compound, symmetry, case, expt., method, remark, calculated E_g (direct) [eV]
AgTaS3, Cmcm, "(110) surface, 13.0 Å film", -, WC, doubtful: the gap is so narrow that the bands may be crossed or inverted, 0.126
monoclinic SnGeO4(010) slab, P2_1/c, t_film = 9.3 Å, -, HSE06 hybrid DFT, -, 3.391
KCl(001) slab, -, t_film = 18.7 Å, bulk KCl (Fm-3m): band gap 8.7 eV, HSE06 hybrid DFT, -, 6.258
KNaLi2Te2, Pmma, -, -, DFT (PBEsol), -, 2.004
rhombohedral InAl4P5(11-20) slab, R3m, t_film = 7.8 Å, -, HSE03, -, 2.114
ZrO2, -, "(100)-cut slab, about 8 Å thick, with sulfur in place of the outermost oxygen", -, DFT (PBE), -, 1.764
MoSTe, R3m, "sheet, 1 layer", -, HSE06@PBE, -, 1.895
Cd2SeTe, P3m1, "(11-20) surface, 8.9 Å film", -, HSE06@PBE, -, 2.253
MgZnO2, -, "(110)-cut slab, parent-cubic {100} orientation, thickness of about 8 Å, with replacement of the outermost zinc by tin", -, DFT (PBEsol), -, 2.549
monoclinic Sn2S3Se, Cm, -, -, PBE+D3, -, 1.255
rock-salt PbSe, Fm-3m, -, "smallest direct gap 0.29 eV (rocksalt, 300 K, direct)", RPBE, -, 0.526
trigonal GaAlN2(11-20) slab, P3m1, t_film = 7.9 Å, -, HSE06@PBE, -, 3.439
monoclinic MgSiO3(001) slab, C2/m, t_film = 11.1 Å, "bulk MgSiO3 (enstatite, Pbca): band gap 8.8 eV (300 K, normal-incidence specular reflectance)", HSE06@PBE, -, 4.321
InGa2Sb3, P3m1, "(11-20) surface, 8.8 Å film", -, DFT (PBEsol), -, 0.884
MgO(001) slab, -, t_film = 10.5 Å, "bulk MgO (NaCl type, Fm-3m): band gap 8.0 eV", GLLB-SC, -, 7.916
trigonal Zn2SeTe(11-20) slab, P3m1, t_film = 6.2 Å, "bulk ZnSe0.5Te0.5 (alloy, F-43m): band gap 2.12 eV", HSE06 hybrid DFT, -, 3.088